compound & symmetry & case & experiment & functional & remark & result \\
\hline
MgSnS2 & P4mm & - & - & r²SCAN & doubtful & harmonic average of the effective mass of holes over crystal directions 0.735 m_0 \\
Hf3TiCN3 & I4mm & - & - & PBE & - & calculated density 11.45 g/cm³; mean nearest-neighbor separation 2.224 Å; a 4.522 Å; lattice parameter c 9.039 Å; mean distance between the titanium site and the 6 closest atoms 2.257 Å \\
LaI3 (lanthanum iodide) & P6_3/m & - & - & PBE & - & lowest optical-branch frequency at the BZ center (negative for an imaginary mode) 39.35 cm-1; average electronic part of the relative permittivity 5.376; static refractive index n(0) averaged over directions 2.319; n_e − n_o 0.137 \\
ordered Sn0.5Ge0.5O2 & Cmmm & under uniaxial strain of -3% in the [001] direction & - & rigid-ion Morse (force field) & - & lowest optical-branch frequency at the BZ center (negative for an imaginary mode) 190.3 cm-1 \\
SiO2 & P6222 & - & volume 13.23 Å³/atom (diffraction) & WC & - & average volume per atom 13.7 Å³/atom \\
Ag2Cu2In3Sn & Pmm2 & - & - & LDA (VWN) & - & DOS near E_F (about ±0.2 eV) 0.328 states/eV per atom \\
CrTi2VC4 & C2/m & under biaxial strain of -0.8% in the (100) plane & - & PBEsol & - & DOS near E_F (about ±0.2 eV) 0.436 states/eV per atom; ΔE vs. the undeformed cell 2.257 meV atom⁻¹; mean in-plane stress (negative in compression) -5.085 GPa \\
NbWMo & Fmm2 & +1.2% biaxial strain in the (001) plane & - & PBEsol & - & DOS near E_F (about ±0.2 eV) 0.489 states/eV per atom; mean Fermi velocity ⟨v_F⟩ 7.911 10⁵ m/s; ΔE vs. the undeformed cell 5.316 meV atom⁻¹; mean in-plane stress (negative in compression) 4.691 GPa \\
HfTa2NbC4 & Cm & (001) in-plane biaxial strain of -2.25%, no out-of-plane cell relaxation & - & r²SCAN & - & DOS near E_F (about ±0.2 eV) 0.282 states/eV per atom; ΔE vs. the undeformed cell 30.37 meV atom⁻¹; mean in-plane stress (negative in compression) -19.84 GPa \\
Ba2NbTiO6 & P4/mmm & shear strain of +5.4% between the [100] and [001] directions & - & PET-OMat-S (machine-learned potential) & - & ΔE vs. the undeformed cell 11.99 meV atom⁻¹; σ_shear 5.187 GPa \\
WTi3Se5Te3 & P3m1 & 0.5 GPa & - & rVV10 & - & a 3.554 Å; lattice parameter c 26.34 Å; calculated density 6.369 g/cm³; mean nearest-neighbor separation 2.663 Å; shortest Se–X distance (X in the first shell) 2.601 Å; longest Se bond length in the first coordination shell 2.616 Å \\
LiNbO3-type zinc metagermanate & - & under biaxial strain of +2% in the (10-10) plane & - & rigid-ion Morse (force field) & - & average volume per atom 9.7 Å³/atom \\
NiPdRh4S8 & F-43m & - & - & r²SCAN & doubtful: it includes the strain energy of another functional's geometry & ΔE_f -0.56 eV/atom \\
CaHfO2F2 & R3m & -0.8% uniaxial strain along [11-20] & - & PET-OMAD-S (machine-learned potential) & - & ΔE vs. the undeformed cell 0.366 meV atom⁻¹; uniaxial stress (+ tensile, − compressive) -1.220 GPa \\
KMgH3 & Pm-3m & +0.75% biaxial strain in the (001) plane & - & r²SCAN & - & computed smallest direct gap 5.229 eV \\
SrAl2HfO6 & R32 & - & - & SevenNet-l3i5 (machine-learned potential) & - & average volume per atom 10.4 Å³/atom \\